Calculated properties

When the (010) surface of monoclinic YNbO₄ (yttrium niobate) (P2/c, #13) (5.4 Å thin film) is calculated with HSE06 hybrid DFT, the CBM depth below vacuum is 2.52 eV.

We ran optB88-vdW on Ti3Mo2C5 (C2/m) (remark: doubtful: it includes the strain energy of another functional's geometry) and found that its ΔH_f is -0.65 eV atom⁻¹.

We ran HSE06 hybrid DFT on the neutral S vacancy (V_S) (next to 2 O) in monoclinic K₂S₂O₅ (P2₁/m, #11) (36-atom host supercell) and found that its computed largest E_g near the Fermi energy is 4.556 eV and its computed energy gap between occupied and unoccupied states is 4.556 eV.

When the neutral Y vacancy (V_Y) in tetragonal YNiSi (I4₁md, #109) (30-atom host supercell) is calculated with HSE06 hybrid DFT, the D(E) averaged from about 0.4 eV below to about 0.4 eV above E_F is 0.519 states/eV per atom.

When the (110) surface of La3NPSb (P21/m) (11.5 Å film) is calculated with DFT (PBEsol), the CBM depth below vacuum is 3.07 eV.

We ran DFT-LDA on trigonal GeBi₄Te₇ (P-3m1, #164) and found that its computed largest E_g near the Fermi energy is 0.430 eV and its computed energy gap between occupied and unoccupied states is 0.430 eV. In the lab, GeBi4Te7 (P-3m1) shows a band gap of 0.17 eV (layered, alternating Bi2Te3 quintuple and GeBi2Te4 septuple layers, PbBi4Te7 type, single crystal, 23 K, ARPES).

When Cu replacing Ru (Cu_Ru) in tetragonal Ru₂NiB₂ (P4/mbm, #127) (1-in-16 replacement) is calculated with AM05 (remark: doubtful: it includes the strain energy of another functional's geometry), the ΔE_sub is 0.86 eV.

We ran HSE06 hybrid DFT on Zr substituting for In (site 2 of 2) in Zn3In2Se6 (R3) (1 in 6) (remark: doubtful: it includes the strain energy of another functional's geometry) and found that its ΔE_sub is -0.43 eV.

We ran HSE06 hybrid DFT on Sr replacing Ca (Sr_Ca) in scheelite-type calcium molybdate (I4₁/a, #88) (10% Sr substitution) and found that its computed largest E_g near the Fermi energy is 5.098 eV and its computed energy gap between occupied and unoccupied states is 5.098 eV. Experimentally, undoped CaMoO4 (I41/a) has a band gap of 3.87 eV (powder, optical band gap).

When Al replacing Ge (Al_Ge) (5-fold site) in tetragonal Ni₂ZrGe₂ (P4/nmm, #129) (1-in-16 replacement) is calculated with r2SCAN meta-GGA, the cell parameter a is 3.851 angstrom, the unit cell dimension c is 9.851 angstrom, the average distance from the dopant site to its 5 nearest neighbors is 2.330 angstrom and the change in cell volume per atom is 0.134 %.

We ran DFT (PBEsol) on Ir replacing Mg (Ir_Mg) in B4 magnesium selenide (1-in-36 replacement) and found that its computed largest E_g near the Fermi energy is 0.611 eV and its computed energy gap between occupied and unoccupied states is 0.611 eV. In the lab, undoped MgSe (zinc blende, F-43m) shows a band gap of 4.05 eV (300 K).

When VW3N4 (Imm2) is calculated with DFT (PBEsol), the volume is 9.7 Å^3/atom.

We ran HSE06 hybrid DFT on Pt replacing Cu (Pt_Cu) in tetragonal PdCu₂In (P4/mmm, #123) (1-in-16 replacement) and found that its ΔE_sub is -0.90 eV.

We ran HISS on the (110) monoclinic KCuH₂ surface (C2/m, #12) (8.3 Å thin film) and found that its computed E_gap is 3.10 eV.

When the (10-10) trigonal La₃Sb₂S surface (P-3m1, #164) (3.8 Å thin film) is calculated with r2SCAN meta-GGA, the computed E_gap is 0.00 eV.

When a neutral F vacancy in K2PdF6 (P-3m1) (27-atom cell, from the pure elements) is calculated with r2SCAN+rVV10, the E_f is 2.95 eV.